Formula & Space group & System & Method & Remark & Result & experimental value \\
\hline
orthorhombic CoRuMo2Si2 & Pmmm & biaxial ε∥ = +1.2%, (001) plane & PBE & - & volume 15.6 Å³/atom & - \\
alpha-tungsten trioxide & P4/nmm & - & PET-OMAD-S (machine-learned potential) & - & energy relative to the P21/c structure 4.63 meV/atom & - \\
NiO & - & sheet, -2% biaxial strain in its plane & LDA & - & net magnetic moment 0.30 μB/atom & - \\
orthorhombic Zr2CaBaO6 & Amm2 & - & LDA & - & hole mass (harmonic mean over directions) 1.820 m_e & - \\
orthorhombic niobium pentoxide (Nb2O5) & Pbam & - & SevenNet-0 (machine-learned potential) & - & energy relative to the I4/mmm structure -57.04 meV/atom & - \\
erniggliite (Tl2As2SnS6) & - & biaxial ε∥ = +1.2%, (0001) plane & r2SCAN & - & computed band gap 1.15 eV & unstrained Tl2As2SnS6 (P-3): band gap 1.68 eV (powder, diffuse reflectance) \\
orthorhombic ZrHfGe2Se8 & C222 & external pressure of 1 GPa & PBE & doubtful: it relaxed to a cell whose proportions differ from the given one's by over 8% & volume 26.9 Å³/atom & - \\
monoclinic ordered W0.2Mo0.8S2 & Cm & - & GFN1-xTB (tight binding) & - & lowest optical phonon at the zone centre (negative if imaginary) 72.30 cm⁻¹ & - \\
tetragonal VAgYO4 & P4/nmm & - & PBE+U & - & lattice constant a 3.577 Å; lattice constant c 15.71 Å & - \\
Sc2TiS4Cl2 & I4/mmm & - & PBE & - & volume 28.9 Å³/atom & - \\
monoclinic PbCdSi2O7 & C2 & - & PBE+D3(BJ) & - & formation energy -1.98 eV/atom & - \\
orthorhombic TiHfPb2O6 & Pmm2 & biaxial ε∥ = +1%, (001) plane & HSE06 & - & computed band gap 3.63 eV & - \\
vacancy-ordered double perovskite Cs2TeCl6 & Fm-3m & -1% biaxial strain in the (001) plane & PBEsol & without LO-TO splitting & highest zone-center phonon frequency 279 cm-1 & unstrained Cs2TeCl6 (Fm-3m): highest zone-centre phonon 286 cm⁻¹ (powder, Raman) \\
Si2GeSn & P3m1 & - & LDA & - & volume 23.5 Å³/atom & - \\
monoclinic ZnSnO2 & P2_1/m & - & PBE+D3(BJ) & - & lowest optical phonon at the zone centre (negative if imaginary) 66.21 cm⁻¹ & - \\
Ta6WC7 & C2/m & - & r2SCAN & - & formation energy -0.58 eV/atom & - \\
hexagonal Ir2CrVB2 & P-62m & - & PBE & - & largest spin moment on one atom 0.080 μB & - \\
trigonal BiSnCuAu & P3m1 & - & MACE-MPA-0 (machine-learned potential) & - & elastic constant C44 22.11 GPa; Poisson's ratio (Hill average) 0.382; longitudinal speed of sound in a polycrystal 2.939 km/s; transverse speed of sound in a polycrystal 1.283 km/s; elastic Debye temperature 152.0 K & - \\
rhombohedral ordered Cd0.2Zn0.8S & R3m & biaxial ε∥ = +1.2%, (10-10) plane & PBE & - & mean electron effective mass 0.17 m_e & - \\
wurtzite mercury telluride & - & +1.5% (11-20) biaxial strain, out-of-plane dimension fixed & Stillinger-Weber (force field) & - & energy relative to the unstrained cell 4.385 meV/atom; mean in-plane stress, positive in tension 1.353 GPa & - \\
L10 AuNi & - & AFM, alternating (110) planes & r2SCAN+rVV10 & - & computed band gap 0.00 eV & - \\
trigonal CdMgSSe & P3m1 & biaxial ε∥ = -0.8%, (10-10) plane & r2SCAN & - & lowest optical phonon at the zone centre (negative if imaginary) 57.66 cm⁻¹; mean electronic relative permittivity 4.890; long-wavelength refractive index (mean over directions) 2.211 & - \\
trigonal PtSnHfSe6 & P3m1 & uniaxial [1-100] strain of +2% & SevenNet-0+D3(BJ) (machine-learned potential) & - & energy relative to the unstrained cell 1.873 meV/atom; uniaxial stress, positive in tension 1.288 GPa & - \\
cubic Ag3NaI4 & P-43m & biaxial ε∥ = +0.75%, (001) plane & GFN1-xTB (tight binding) & - & mean electron effective mass 0.27 m_e & - \\
Al5InGa2Sb2As6 & Pm & -1% uniaxial strain along [010] & r2SCAN+rVV10 & - & hole mass (harmonic mean over directions) 0.292 m_e & - \\
trigonal Al2GaAs2Sb & P3m1 & - & r2SCAN & - & lowest optical phonon at the zone centre (negative if imaginary) 53.89 cm⁻¹ & - \\
tetragonal Sn2BaCaO6 & P4/mmm & - & PBE & - & shear modulus (Hill average) 81.04 GPa; Young's modulus (Hill average) 203.8 GPa; elastic constant C11 261.8 GPa; elastic constant C12 83.84 GPa; elastic constant C13 75.08 GPa & - \\
cubic ordered W0.5Mo0.5O3 & Fm-3m & biaxial ε∥ = +1.2%, (001) plane & r2SCAN & - & energy relative to the unstrained cell 6.664 meV/atom; mean in-plane stress, positive in tension 7.028 GPa & - \\
trigonal In3P2Sb & P3m1 & - & r2SCAN+D3(BJ) & doubtful & shear modulus (Hill average) 25.15 GPa; Young's modulus (Hill average) 65.65 GPa; elastic constant C11 91.01 GPa; elastic constant C12 43.13 GPa; elastic constant C13 31.22 GPa; elastic constant C33 113.3 GPa & - \\
B2 ZrCu & - & - & PBEsol & - & volume 16.8 Å³/atom & - \\
monoclinic Zr5CN4 & C2/m & +3% (001) biaxial strain, out-of-plane dimension fixed & PBE & - & computed band gap 0.00 eV & - \\
HfNbSe4 & P2/m & - & PBE+D3(BJ) & - & density of states within about 0.2 eV of the Fermi level 0.422 states/eV per atom & - \\